Simulation summary

According to PBEsol, Ba4Bi3 (I-43d) (+0.75% biaxial strain in the (111) plane) (remark: doubtful) has a mean density of states in a window of roughly ±0.4 eV centred on E<sub>F</sub> of 0.618 states/eV per atom.
According to GFN1-xTB (tight binding), TiO<sub>2</sub> (P3<sub>1</sub>21) (-1% axial strain in the [0001] direction) has an atomic volume of 17.0 Å³/atom. In the lab, unstrained TiO2 (P42/mnm) shows a volume of 10.41 Å³/atom (diffraction).
According to r2SCAN, CdSnO<sub>2</sub> (P2<sub>1</sub>/m) (at 2 GPa) has an atomic volume of 16.6 Å³/atom.
At the PBE+D3(BJ) level, ScB<sub>2</sub>As<sub>3</sub> (P-6m2) shows a formation enthalpy of 0.11 eV per atom.
At the PBE+D3(BJ) level, HfSn<sub>3</sub>S<sub>8</sub> (P2/m) shows an atomic volume of 22.4 Å³/atom.
At the PBE+D3(BJ) level, ZrTe2 (P-3m1) (-0.75% biaxial strain in the (0001) plane) shows a lowest optical-branch frequency at the BZ center (negative for an imaginary mode) of 100.9 1/cm.
At the PBE level, Ga2NP (P3m1) (-1% biaxial strain in the (0001) plane) shows a mean density of states in a window of roughly ±0.2 eV centred on E<sub>F</sub> of 0.089 states/eV per atom, an E<sub>strain</sub> of 2.269 meV/atom and a mean in-plane stress σ<sub>∥</sub> (positive = tensile) of -2.209 GPa.
According to PBE, dhcp Al (under biaxial strain of +2% in the (0001) plane) has a mean density of states in a window of roughly ±0.2 eV centred on E<sub>F</sub> of 0.430 states/eV per atom, a mean Fermi speed of 12.76 10⁵ m/s, an E<sub>strain</sub> of 6.568 meV/atom and a mean in-plane stress σ<sub>∥</sub> (positive = tensile) of 2.625 GPa.
At the GFN1-xTB (tight binding) level, Sn<sub>3</sub>Si (P3m1) (-1.5% axial strain in the [0001] direction) shows an E<sub>strain</sub> of 1.557 meV/atom and a uniaxial stress σ (positive in tension) of -0.994 GPa.
According to PBE+D3(BJ), TaSSe (P-6m2) has a formation enthalpy of -0.98 eV per atom.
At the PET-OMat-S (machine-learned potential) level, Pt<sub>4</sub>Au<sub>3</sub> (R3m) (uniaxial ε_[0001] = +3%, ε<sub>⊥</sub> = 0) shows an E<sub>strain</sub> of 10.20 meV/atom and a uniaxial stress σ (positive in tension) of 6.337 GPa.
According to PBEsol, Cs<sub>2</sub>HgF<sub>4</sub> (I4/mmm) has an atomic volume of 22.1 Å³/atom.